Q: What does PET-OMat-S+D3(BJ) (machine-learned potential) give for Ba3B2Ti3O12 (P-62m, hexagonal)?
A: The volume is 13.0 Å³ per atom.
When Ba3B2Ti3O12 (P-62m) is measured, the volume is 13.03 Å³/atom (diffraction).

Q: What does DFT (r2SCAN) give for NbVO5 (Ama2, orthorhombic)?
A: The lowest optical phonon at the zone centre (negative if imaginary) is -40.07 cm⁻¹, the mean electronic relative permittivity is 3.394 and the long-wavelength refractive index (mean over directions) is 1.842.

Task: estimate the hybrid DFT (HSE06) result for Ca6Te2Se3 (C2/m, monoclinic) (remark: without LO-TO splitting).
Answer: highest zone-center phonon 236 cm⁻¹

Q: What does HISS give for ScZn3 (Fm-3m, cubic)?
A: The volume is 16.0 Å³ per atom.

Q: What does EAM (force field) give for B19 TiNi (Pmma, orthorhombic) (remark: doubtful: it relaxed to a cell whose proportions differ from the given one's by over 8%)?
A: The lowest optical phonon at the zone centre (negative if imaginary) is 59.75 cm⁻¹.

Q: What does DFT (LDA) give for Sc2Co3Ga (R-3m, rhombohedral) (remark: without LO-TO splitting)?
A: The highest zone-center phonon is 371 cm⁻¹.

Q: What does DFT (LDA) give for BiScO2S (P4mm, tetragonal) (remark: without LO-TO splitting)?
A: The highest zone-center phonon is 556 cm⁻¹.

Task: estimate the PET-OMAD-S (machine-learned potential) result for CdZn2S3 (I-4m2, tetragonal) (+0.75% biaxial strain in the (001) plane).
Answer: volume 21.0 Å³ per atom

Q: What does r2SCAN+rVV10 give for SrCaAuGa (R3m, rhombohedral) (on the lattice of SrCaRhGa)?
A: The theoretical band gap is 0.00 eV.

Task: estimate the AM05 result for Ag4Cl3Br (Pm-3m, cubic).
Answer: highest zone-centre vibration of the computed cell 162.5 cm⁻¹

Task: estimate the DFT (LDA) result for Ca2CdIn (P4/mmm, tetragonal).
Answer: density of states within about 0.2 eV of the Fermi level 0.571 states/eV per atom and mean Fermi velocity 5.755 10⁵ m/s

Q: What does DFT (r2SCAN) give for NaCl-type CdS?
A: The theoretical smallest direct gap is 2.329 eV.
Experimentally, CdS (P63mc) has a band gap of 2.42 eV.

Q: What does AK13 give for Rb2NaLiZn2O4 (Cm, monoclinic) (remark: doubtful)?
A: The hole mass (harmonic mean over directions) is 1.950 m_e.

Task: estimate the optB88-vdW result for TiSe2 (P6_3mc, hexagonal).
Answer: density of states within about 0.2 eV of the Fermi level 0.348 states/eV per atom

Q: What does DFT (r2SCAN) give for BeZnGe2Sb3P (P1) (on the lattice of BeZnSi2Sb3P)?
A: The mean distance to the nearest neighbour is 2.330 Å and the mean distance from the Ge site to its 4 nearest neighbours is 2.549 Å.

Q: What does HSE03 give for CaSc2ZrO6 (R3, rhombohedral) (at 2.5 GPa)?
A: The theoretical band gap is 5.88 eV.

Task: estimate the DFT (LDA) result for BiSAt (P21/m).
Answer: formation energy -0.44 eV per atom

Task: estimate the DFT (r2SCAN) result for CsKClI (R3m, rhombohedral).
Answer: highest zone-centre vibration of the computed cell 121.2 cm⁻¹

Q: What does DFT (PBEsol) give for NbPt4 (I4/m, tetragonal)?
A: The lowest optical phonon at the zone centre (negative if imaginary) is 103.9 cm⁻¹.

Task: estimate the hybrid DFT (HSE06) result for La2AlSi (Amm2, orthorhombic).
Answer: theoretical band gap 0.00 eV

Task: estimate the BEEF-vdW result for Rb2CdZnAs2 (P-6m2, hexagonal).
Answer: formation energy -0.42 eV per atom

Task: estimate the DFT (LDA) result for ZrTiAg (I4mm, tetragonal).
Answer: volume 18.0 Å³ per atom

Task: estimate the DFT (r2SCAN) result for W5Nb3 (Pm, monoclinic).
Answer: density 14.71 g/cm³, mean distance to the nearest neighbour 2.624 Å, lattice constant a 5.121 Å, lattice constant b 5.142 Å, lattice constant c 5.136 Å and β of the conventional cell 90.03 °

Task: estimate the hybrid DFT (HSE06) result for chalcopyrite BeGeP2.
Answer: theoretical band gap 1.60 eV

Q: What does hybrid DFT (HSE06) give for La3As2Bi (P-3m1, trigonal)?
A: The density of states within about 0.2 eV of the Fermi level is 0.097 states/eV per atom.

Task: estimate the DFT (PBEsol) result for Cs2Ag2TiSe4 (C222, orthorhombic).
Answer: bulk modulus 25 GPa

Q: What does vdW-DF-cx give for MoP (P-6m2, hexagonal)?
A: The volume is 14.4 Å³ per atom.
When it is measured, the volume is 14.35 Å³/atom (diffraction).

Q: What does DFT (r2SCAN) give for AgTi (Cmme, orthorhombic) (on the lattice of MgTi)?
A: The density of states within about 0.2 eV of the Fermi level is 0.824 states/eV per atom, the mean Fermi velocity is 2.455 10⁵ m/s, the Drude plasma energy (mean over directions) is 4.134 eV and the resistivity times mean free path, ρλ (mean over directions) is 13.70 10⁻¹⁶ Ω m².

Q: What does GFN1-xTB (tight binding) give for In7N2P4As (R3m) (-0.75% uniaxial strain along [11-20])?
A: The volume is 24.0 Å³ per atom.

Q: What does DFT (PBEsol) give for Ti4WGa3 (P4/mmm, tetragonal)?
A: The lowest optical phonon at the zone centre (negative if imaginary) is 96.91 cm⁻¹.

Task: estimate the PBE0+SOC result for Cd2Zn3S4Se (I-4m2, tetragonal) (on the lattice of Mg2Zn3S4Se).
Answer: theoretical band gap 3.03 eV

Task: estimate the DFT (LDA) result for Cs3Li3P2 (R-3m, rhombohedral).
Answer: lowest optical phonon at the zone centre (negative if imaginary) 39.26 cm⁻¹, mean electronic relative permittivity 6.268 and long-wavelength refractive index (mean over directions) 2.503